FeMn3La4Si4 in Pmm2, +3% biaxial strain parallel to (001) by PBEsol -> net moment 0.39 μB/atom
NbZrSr2O6 in P4/mmm by r2SCAN (remark: doubtful: it includes the strain energy of another functional's geometry) -> energy of formation -3.35 eV/atom
VTa2N3 in P-62m by PBE (remark: doubtful) -> density of states within about 0.2 eV of the Fermi level 0.210 states/eV per atom
La2ScYO6 in P4/mmm by PBE -> computed smallest direct gap 1.765 eV
HfCl4 in P2/c, -1% uniaxial strain along [100] by LDA -> volume 23.3 Å³/atom; vs experimental value: unstrained HfCl4 (P2/c): volume 27.35 Å³/atom (diffraction)
hexagonal Ni2In in P63/mmc, at 6 GPa by AM05 -> volume 13.2 Å³/atom; vs experimental value: Ni2In (P63/mmc) at ambient pressure: volume 13.56 Å³/atom (diffraction)
WMoP2Cl2 in P-6m2, at 3 GPa by PBE+D3(BJ) -> change in volume -4.012 %
Mg5STe4 in R3m by PET-MAD-S 1.6 (machine-learned potential) -> volume 31.3 Å³/atom
GaAlN2 in R3m, +1.5% uniaxial strain along [11-20], other dimensions held by PBE0@PBE -> computed smallest direct gap 4.509 eV
Zr3HfO8 in Pmm2, +0.8% biaxial strain parallel to (100) by PBE -> energy relative to the unstrained cell 1.089 meV/atom, mean in-plane stress, positive in tension 1.825 GPa
NbPCl in P-6m2 by PBE+D3(BJ) -> energy of formation -0.52 eV/atom
AlIn2N3 in Cmc21, +1% biaxial strain parallel to (001) by PBE -> computed band gap 0.49 eV